Crystal, Space group, System, Method, Remark, ω_max(Γ) [1/cm], measured
hexagonal AsSc2Te, P63/mmc, -, r²SCAN, without LO-TO splitting, 264, -
cubic BLu2, Fm-3m, -, HSE03, without LO-TO splitting, 365, -
rhombohedral Ta3Ti2, R-3m, -, SevenNet-0 (machine-learned potential), without LO-TO splitting, 158, -
tetragonal Cu4Ti3, I4/mmm, "+2% biaxial strain parallel to (001), zero out-of-plane strain", PET-OMat-S (machine-learned potential), without LO-TO splitting, 298, -
2H-S2W, -, -, MACE-MPA-0+D3(BJ) (machine-learned potential), without LO-TO splitting, 440, "highest zone-centre phonon = 438.3 cm⁻¹ (powder, 300 K, infrared reflectance)"
tetragonal Ag2CaIn, P4/mmm, -, GGA-PBEsol, without LO-TO splitting, 201, -
trigonal O6SeSnSr, P312, -, GGA-PBEsol, without LO-TO splitting, 659, -
Cs2ScInTe4, C2, -, GGA-PBEsol, without LO-TO splitting, 262, -
monoclinic AsCoO4, C2/m, (100) plane strained biaxially by +2.4%, r2SCAN+D3(BJ), without LO-TO splitting, 654, -
rhombohedral F6FeRb, R-3m, -, HSE, without LO-TO splitting, 686, -
monoclinic LaMo2N6Y, Pm, [001] axis strained uniaxially by +2.4%, r²SCAN, without LO-TO splitting, 941, -
NiAs-type PdTe, -, (10-10) plane strained biaxially by -1.2%, PET-MAD-S 1.6 (machine-learned potential), without LO-TO splitting, 169, -